First-principles data

## H-lanthanum borate, ε_[001] = +2%, uniaxial
PET-MAD-S 1.6 (machine-learned potential) results
volume: 12.9 Å³/atom
expt.: unstrained LaBO3 (P21/m): volume = 12.86 Å³/atom (diffraction)